Within DFT (r2SCAN), Rh2MnIn [Fm-3m] is found to have a calculated band gap Eg of 0.00 eV. Within GW (G₀W₀@r2SCAN), BaCdAsH [P3m1] (start: r²SCAN) is found to have a calculated band gap Eg of 1.77 eV. Within GW (G₀W₀@r2SCAN), trigonal MgGe2Se2 [P-3m1] (start: r²SCAN) is found to have a calculated band gap Eg of 0.70 eV. Within hybrid DFT (HSE06), NaLiW2N2F8 [P-4] is found to have a calculated band gap Eg of 4.07 eV. Within GW (G₀W₀@r2SCAN), Li3InP2 [I-42d] (start: r²SCAN) is found to have a calculated band gap Eg of 2.41 eV. Experimentally, Li3InP2 (I41/acd) has a band gap of 1.99 eV (powder, UV-Vis reflectance). kappa-Al2O3 was studied in DD-r2SCANH, where its calculated band gap Eg equals 9.08 eV. Experiment gives Al2O3 (α, R-3c) a band gap of 8.7 eV (single crystal). hexagonal LiSnN (lithium tin nitride) [P6_3mc] was studied in hybrid DFT (HSE06), where its calculated band gap Eg equals 1.39 eV. rhombohedral K2Sn2O3 (potassium tin oxide) [R32] was studied in hybrid DFT (HSE06), where its calculated band gap Eg equals 1.75 eV. Within hybrid DFT (HSE06), cubic Ra2BiAcO6 (radium bismuth actinium oxide) [Fm-3m] is found to have a calculated band gap Eg of 3.49 eV. rhombohedral KICl2 [R-3m] was studied in DFT (r2SCAN), where its calculated band gap Eg equals 2.42 eV. Within hybrid DFT (HSE06), tetragonal RaThO3 (radium thorium oxide) [P4/mbm] is found to have a calculated band gap Eg of 4.71 eV. Within hybrid DFT (HSE06), tetragonal Be(NO3)2 [I-42d] is found to have a calculated band gap Eg of 5.76 eV. Within hybrid DFT (HSE06), cubic NaPF6 [Fm-3m] is found to have a calculated band gap Eg of 9.80 eV. Within DD-r2SCANH with spin-orbit coupling, antiferroelectric orthorhombic PbHfO3 is found to have a calculated band gap Eg of 4.07 eV. In the lab, it shows a band gap of 3.4 eV (perovskite, optical measurement). Within hybrid DFT (HSE06), tetragonal RbFeZnAs2 (rubidium iron zinc arsenide) [I-4m2] is found to have a calculated band gap Eg of 0.86 eV. Within DFT (r2SCAN), hexagonal Ca-Ag-Al compound CaAg2Al3 [P6/mmm] is found to have a calculated band gap Eg of 0.00 eV. rhombohedral Bi2OTe2 [R-3m] was studied in hybrid DFT (HSE06), where its calculated band gap Eg equals 0.88 eV. monoclinic TlPaOBr4 [C2/m] was studied in r2SCAN+rVV10, where its calculated band gap Eg equals 2.26 eV. cubic Cs2Ti2O5 (cesium titanium oxide) [P-43m] was studied in hybrid DFT (HSE06), where its calculated band gap Eg equals 5.18 eV. Within hybrid DFT (HSE06), monoclinic ZrCl4 (zirconium chloride) [P2/c] is found to have a calculated band gap Eg of 4.93 eV. Within DFT (r2SCAN), tetragonal LaAuOTe [P4/nmm] is found to have a calculated band gap Eg of 1.22 eV. Within GW (G₀W₀@r2SCAN), tetragonal Ba8HfSn7O24 (barium hafnium tin oxide) [I4/mmm] (start: r²SCAN) is found to have a calculated band gap Eg of 3.69 eV. Within r2SCAN+rVV10, monoclinic CsBi(IO3)4 [Cc] is found to have a calculated band gap Eg of 3.59 eV. tetragonal BaTiN2 (barium titanium nitride) [P4/nmm] was studied in hybrid DFT (HSE06), where its calculated band gap Eg equals 1.72 eV.